DFT results

According to DFT-LDA, ordered Sc0.5In0.5N [Cm, #8] has a computed band gap of 1.55 eV.

At the r²SCAN level, L12 NbIr3 (under biaxial strain of +0.75% in the (001) plane) shows a density of 18.59 g/cm³, a mean distance to the nearest neighbour of 2.760 Å, a shortest distance from Ir to its first shell of neighbours of 2.760 Å, a longest distance from Ir to its first shell of neighbours of 2.778 Å and a strain normal to the (001) plane of -0.590 %. When unstrained NbIr3 (L12, Pm-3m) is measured, the density is 18.8 g/cm³.

According to DFT-LDA, CaInSnH [P3m1, #156] has a volume of 21.3 Å³/atom.

According to HSE, Ta2NbV2N5 [P3m1, #156] has a computed band gap of 0.00 eV.

At the PET-MAD-S 1.6 (machine-learned potential) level, Cs4KNaAt6 [C2/m, #12] (remark: doubtful: it relaxed to a cell whose proportions differ from the given one's by over 8%) shows a volume of 56.0 Å³/atom.

According to HSE, BaSnZr2O6 [Imm2, #44] has a computed smallest direct gap of 4.069 eV.

At the HISS level, PtTe [R-3m] (+1.6% biaxial strain in the (0001) plane, other dimensions held) shows a density of states within about 0.2 eV of the Fermi level of 0.373 states/eV per atom and a mean Fermi velocity of 9.376 10⁵ m/s.

At the PET-OMat-S (machine-learned potential) level, Sc3RuGaAl2Ge2 [Amm2] (remark: without LO-TO splitting) shows a top optical phonon of 351 cm-1.

At the EAM (force field) level, Ag4Al3 [Immm, #71] (under biaxial strain of -1% in the (001) plane) (remark: doubtful: it relaxed to a cell whose proportions differ from the given one's by over 8%) shows an energy relative to the unstrained cell of 1.652 meV/atom and a mean in-plane stress, positive in tension of -1.605 GPa.

At the GGA-PBEsol level, AuAlS2 [P63/mmc, #194] shows an energy of formation of -0.74 eV/atom.

At the HSE level, BeZn3Te4 [R3m, #160] shows a density of 5.435 g/cm³, a mean distance to the nearest neighbour of 2.574 Å, a lattice constant a of 4.255 Å, a lattice constant c of 41.82 Å and a mean distance from the Be site to its 4 nearest neighbours of 2.530 Å.

According to GGA-PBEsol, Hf6PtAl2 [P-62m, #189] (at p = 6 GPa) has a lowest optical phonon at the zone centre (negative if imaginary) of 84.52 cm⁻¹.

At the HSE level, LiGaS2 [I-42d, #122] shows an energy of formation of -1.16 eV/atom.

According to r2SCAN+rVV10, Sr2FeO2Cl2 [I4/mmm, #139] has a density of states within about 0.2 eV of the Fermi level of 0.196 states/eV per atom, a spin polarisation near the Fermi level of -70.50 % and a largest spin moment on one atom of 3.252 μB.

According to r²SCAN, KZrPO5 [C2/c] (remark: without LO-TO splitting) has a top optical phonon of 1062 cm-1.

At the GGA-PBEsol level, ordered In0.25Ga0.75P [Amm2, #38] shows an energy of formation of -0.33 eV/atom.

At the PET-OMAD-S (machine-learned potential) level, Au2AgIn2Sn [P-4m2, #115] (under biaxial strain of -1.5% in the (001) plane) (remark: without LO-TO splitting) shows a top optical phonon of 157 cm-1.

At the HSE level, Ag2B2Te3Se [C2, #5] shows a density of 6.367 g/cm³, a mean distance to the nearest neighbour of 2.313 Å, a lattice constant a of 11.43 Å, a lattice constant b of 6.132 Å, a lattice constant c of 5.947 Å and a β of the conventional cell of 119.0 °.

At the GGA-PBEsol level, CdInPS [R3m, #160] (uniaxial [0001] strain of -2.4%) shows an energy relative to the unstrained cell of 4.379 meV/atom and a uniaxial stress, positive in tension of -2.087 GPa.

According to r2SCAN+D3(BJ), orthorhombic MgSiN2 [Pna21, #33] (uniaxial [100] strain of +2.4%) has a computed smallest direct gap of 5.043 eV. As measured, MgSiN2 (Pna21) has a smallest direct gap of 6.35 eV (film, optical transmittance).

At the r²SCAN level, Ba2RuZnO6 [Fm-3m, #225] (uniaxial [111] strain of -2%) (remark: not the ground state) shows a computed band gap of 0.00 eV.

At the r2SCAN+rVV10 level, CrFe4Pd [F-43m, #216] shows an energy of formation of 0.25 eV/atom.

According to rev-vdW-DF2, Zr2N [P42/mnm, #136] has a density of states within about 0.2 eV of the Fermi level of 0.516 states/eV per atom.

According to DFT-LDA, Cr3WSb8 [P422] (-1.2% biaxial strain in the (110) plane) has a density of states within about 0.4 eV of the Fermi level of 0.723 states/eV per atom, a spin polarisation near the Fermi level of 21.19 % and a largest spin moment on one atom of 2.780 μB.

According to HSE06+BSE, Sr2CdBr6 [P-31m, #162] (at p = 1.5 GPa) has a refractive index at 589 nm with excitons of 2.006.

According to HSE, NbPt3 [Pm-3m, #221] (under biaxial strain of +0.5% in the (001) plane) has a computed band gap of 0.00 eV.

At the MVS level, NaMgBN2 [I-4m2] shows a mean electron mass of 0.47 m_e.

According to vdW-DF-cx, Rh3In [I4/mmm, #139] has an energy of formation of -0.15 eV/atom.

According to r²SCAN, PtZn [P4/nmm, #129] has a density of 14.78 g/cm³, a mean distance to the nearest neighbour of 2.572 Å, a lattice constant a of 3.259 Å, a lattice constant c of 5.510 Å and a mean distance from the Zn site to its 12 nearest neighbours of 2.776 Å.

At the r²SCAN level, LaLuScAg3 [I4/mmm, #139] shows an energy of formation of -0.28 eV/atom.

At the vdW-DF-cx level, In6Al2O [Fm-3m, #225] (cell parameters taken from Sc6Al2O) shows a computed band gap of 0.00 eV.

At the SevenNet-l3i5 (machine-learned potential) level, CsAgPbF6 [P312] (remark: without LO-TO splitting) shows a top optical phonon of 424 cm-1.